Simulation summary

Calculations on RbI3 (space group Pa-3, No. 205) with DFT-HSE06 yield a computed E_g of 2.79 eV.

Calculations on LiLaCdAs2 (space group P-3m1, No. 164) with DFT-HSE06 yield a computed E_g of 0.43 eV.

Calculations on K3Ag3As2 (space group R-3m, No. 166) with DFT-HSE06 yield a computed E_g of 1.64 eV.

Calculations on ThFeNi2Pt2 (space group Amm2) with DFT-r2SCAN yield a computed E_g of 0.00 eV.

With r²SCAN+U, we obtain for Ni7O8 (space group P2/m, No. 10) a computed E_g of 0.00 eV.

As measured, RbLuS2 (R-3m) has a band gap of 4.0 eV (doped, band edge in photoluminescence excitation). Calculations on RbLuS2 (space group R-3m, No. 166) with G0W0 with spin-orbit coupling yield a computed E_g of 3.97 eV.

With DFT-r2SCAN, we obtain for Zr3ON3I (space group Cmcm, No. 63) a computed E_g of 2.21 eV.

With DFT-HSE06, we obtain for AgAuF4 (space group I4/mcm, No. 140) a computed E_g of 2.50 eV.

Calculations on KPtTl (space group P4/nmm, No. 129) with DFT-r2SCAN yield a computed E_g of 0.00 eV.

With HSEsol, we obtain for BaSrCdP2 (space group Cmc21) a computed E_g of 1.53 eV.

With DFT-r2SCAN, we obtain for Li5Cr3O8 (space group C2, No. 5) a computed E_g of 0.12 eV.

With r²SCAN+rVV10, we obtain for Be2(BO3)Br (space group C2, No. 5) a computed E_g of 5.55 eV.